Calculated properties

DFT-PBEsol run on TaNb2W3C3 [P3m1, #156] finished: bulk modulus = 287 GPa
DFT (r2SCAN) run on Sr2Se3 [I41md], at 4 GPa (remark: without LO-TO splitting) finished: top optical phonon = 258 cm⁻¹
DD-r2SCANH run on AgScGeS4 [I-4, #82] finished: calculated smallest direct gap = 3.351 eV
hybrid DFT (HSE06) run on cubic barium fluoride, relaxed from the fluorite structure finished: calculated band gap = 8.76 eV [experimental value: band gap = 10.6 eV]
DSH run on Rb2MgCdF6 [Fm-3m] finished: calculated band gap = 10.83 eV
DFT (r2SCAN) run on Na3GaP2O8 [C2/m, #12] finished: lattice constant a = 8.367 Å, lattice constant b = 5.284 Å, lattice constant c = 6.990 Å, density = 3.532 g/cm³, mean distance to the nearest neighbour = 1.720 Å, β of the conventional cell = 90.63 °
vdW-DF3-opt1 run on CsBeAs [P4/nmm, #129] finished: volume = 24.4 Å³ per atom
PET-MAD-S 1.6 (machine-learned potential) run on Ra2SrHf2O7 [I4/mmm], on the lattice of Ba2SrHf2O7 finished: lowest optical phonon at the zone centre (negative if imaginary) = 47.01 cm⁻¹
HLE17 run on calcium stannate (CaSnO3) [R-3, #148] finished: calculated smallest direct gap = 4.122 eV
r2SCAN+rVV10 run on Na5InO4 [P2/m, #10] finished: mean electron mass = 0.30 electron masses
DFT-PBEsol run on NbRu4Al3 [Pmmm, #47] finished: volume = 13.8 Å³ per atom
optB88-vdW run on InSn [P4/mmm, #123], P = 1 GPa (remark: without LO-TO splitting) finished: top optical phonon = 85 cm⁻¹
MS0 run on HgGa4P4Se [R3m, #160], (0001) in-plane biaxial strain of +1.5% finished: volume = 22.2 Å³ per atom
DFT (r2SCAN) run on In2GaP2Sb [Cm, #8] finished: energy of formation = -0.31 eV per atom
RS-DDH run on RbKTe [P4/nmm, #129] finished: calculated band gap = 3.28 eV
r2SCAN+D3(BJ) run on ordered Hf0.5Zr0.5Se0.25STe0.75 [Pm, #6] (remark: doubtful: the cell and its end members may not have kept one structure) finished: energy of mixing from Hf2Zr2S5Te3 and Hf2Zr2Se5Te3 in the Pm structure = 0.345 meV/atom
vdW-DF2 run on ordered Nb0.5Ta0.5Mo2 [Cmmm, #65] finished: density of states within about 0.2 eV of the Fermi level = 0.486 states/eV per atom
MS-PBEl run on YMgB4 [P6/mmm, #191], (1,1) superlattice finished: calculated band gap = 0.00 eV
DFT-PBEsol run on Sr2MnSnO6 [I4/m, #87] finished: volume = 12.0 Å³ per atom
r2SCAN0 run on ordered GaP0.25As0.5Sb0.25 [P-42m, #111], fixed Al4PAs2Sb cell finished: calculated band gap = 1.70 eV
DFT (LDA) run on TaW5Mo2 [I4/mmm] finished: density of states within about 0.2 eV of the Fermi level = 0.455 states/eV per atom
DFT-PBEsol run on YAP (yttrium orthoaluminate), -2.4% (001) biaxial strain, out-of-plane dimension fixed finished: lowest optical phonon at the zone centre (negative if imaginary) = 136.4 cm⁻¹, mean electronic relative permittivity = 4.172, long-wavelength refractive index (mean over directions) = 2.043 [experimental value: unstrained YAlO3 (Pnma): refractive index = 1.95 (single crystal, at 370 nm, Ce-activated); unstrained YAlO3 (orthorhombic distorted perovskite (Pbnm), Pnma): electronic permittivity = 3.625 (single crystal, along b, 300 K, spectroscopic ellipsometry)]
DFT (LDA) run on arsenic selenide (As2Se3) [P-3m1, #164], P = 2 GPa finished: volume = 21.3 Å³ per atom [experimental value: As2Se3 (P21/c) at ambient pressure: volume = 25.93 Å³/atom (diffraction)]
BEEF-vdW run on ordered Si0.5Ge0.5 [P-3m1, #164], (0001) in-plane biaxial strain of +1.5% finished: volume = 22.7 Å³ per atom
DFT-PBEsol run on InGaAlN3 [P3m1], at 2.5 GPa finished: calculated band gap = 0.82 eV
PET-MAD-S 1.6 (machine-learned potential) run on Ba2Cd3AgGe4 [C222, #21] (remark: without LO-TO splitting) finished: top optical phonon = 206 cm⁻¹
SevenNet-0 (machine-learned potential) run on copper germanide (Cu3Ge) [Pm-3m, #221] finished: volume = 12.7 Å³ per atom
DFT (r2SCAN) run on germanium diselenide (GeSe2) [P6_3mc, #186] finished: density of states within about 0.2 eV of the Fermi level = 0.194 states/eV per atom
HISS run on Sr3AsBr3 [Pm-3m, #221], fixed Sr3SbBr3 cell finished: calculated band gap = 2.59 eV
AM05 run on ordered SrRu2SiAs0.5P0.5 [Amm2, #38], -3% axial strain in the [010] direction finished: volume = 17.5 Å³ per atom
DFT-PBEsol run on RhCo2Al4 [R-3m, #166] finished: resistivity at 300 K = 14.9 μΩ cm
DFT-PBEsol run on Mn2FeNi [Pmm2, #25] finished: density of states within about 0.4 eV of the Fermi level = 1.271 states/eV per atom, highest zone-centre vibration of the computed cell = 343.4 cm⁻¹, energy of mixing from MnFe and MnNi in the Pmmn structure = 12.28 meV/atom